DFT results

Formula; Symmetry; Case; Functional; Result; observed
cubic Zn2YAl; Fm-3m; -; HSE06 hybrid DFT; calculated E_gap 0.00 eV; -
cubic CuNb3; Pm-3n; -; r2SCAN-L; near-Fermi-level density of states (DOS, window half-width ≈ 0.2 eV) 1.403 states/eV per atom; -
cubic ZnCu6O8; Fm-3m; ε_[111] = -1%, uniaxial; r2SCAN meta-GGA; atomic volume 12.2 Å^3/atom; -
tetragonal Co8Ge; I4/mmm; -; r2SCAN meta-GGA; magnetic moment 1.50 Bohr magnetons per atom; -
monoclinic PdLa4O7; C2/m; ε_[100] = -4.5%, uniaxial; GGA-PBEsol; atomic volume 14.9 Å^3/atom; unstrained PdLa4O7 (C2/m): volume = 15.51 Å³/atom (diffraction)
triclinic C16H10O4S10; P-1; pressurized to 1 GPa; rVV10; lowest zone-center optical phonon frequency (negative if imaginary) 33.56 cm-1; -
monoclinic Pt2Nb2S7Te; Pm; -; r2SCAN+D3(BJ); average distance from the Pt site to its 6 nearest neighbors 2.466 Å; -
B7N3P3As; Imm2; -; r2SCAN meta-GGA; "density 3.640 g/cm³; average nearest-neighbor distance 1.792 Å; lattice parameter a 2.975 Å; b 2.982 Å; unit-cell edge length c 29.37 Å; average distance from the B site to its first coordination shell 1.816 Å"; -